Computed values

crystal & space group & method & remark & net magnetic moment μ [Bohr magnetons per atom] & experimental value \\
\hline
TiMnGe & #62 & r2SCAN meta-GGA & - & 0.00 & - \\
Cs2Pd9Pt6Te30 & #162 & r2SCAN meta-GGA & - & 0.00 & - \\
Ir4CuB3 & #140 & DFT (PBEsol) & - & 0.00 & - \\
Mg3Ta4O12F2 & #143 & r2SCAN meta-GGA & - & 0.00 & - \\
MgZnGa2Al2Te2Se6 & #5 & r²SCAN+rVV10 & - & 0.00 & - \\
Rh2O3 & R-3c & r2SCAN meta-GGA & - & 0.00 & - \\
AcScS3 & #62 & r²SCAN+rVV10 & - & 0.00 & - \\
Fe2PdCu & #99 & r2SCAN meta-GGA & - & 1.55 & - \\
D03 FeCo3 & - & r2SCAN meta-GGA & - & 2.14 & - \\
CsAl5Sb4Te2 & #119 & r²SCAN+rVV10 & - & 0.00 & - \\
SiC2 & #92 & HSE06 hybrid DFT & - & 0.00 & - \\
PbBe3Al2O7 & #186 & r2SCAN meta-GGA & - & 0.00 & - \\
NbCo6Sn3 & #176 & r2SCAN meta-GGA & - & 0.89 & - \\
Cu2B2O5 & #2 & HSE06 hybrid DFT & - & 0.00 & - \\
PdAu17In36 & #123 & r2SCAN meta-GGA & - & 0.00 & - \\
CsRbTaVN4 & I-4 & r2SCAN meta-GGA & - & 0.00 & - \\
RhPtGe4 & #123 & r2SCAN meta-GGA & - & 0.00 & - \\
Ni8Cu6Zn & #164 & r2SCAN meta-GGA & the magnetic order is undecided & 0.00 & - \\
NaLiSc2Hf4S12 & #12 & r²SCANh & - & 0.00 & - \\
BSe & R-3m & r²SCAN+rVV10 & - & 0.00 & - \\
L10 FeNi & #123 & r2SCAN meta-GGA & - & 1.76 & Fe0.5Ni0.5 (alloy, Fm-3m): saturation moment per atom = 1.65 μB (magnetisation) \\
LiAc3MnO6 & #167 & r²SCAN0 & - & 0.00 & - \\
K2Fe2SnSi5O16 & #1 & r²SCAN+U & - & 0.00 & - \\
Al4TaN5 & #156 & r2SCAN meta-GGA & - & 0.00 & - \\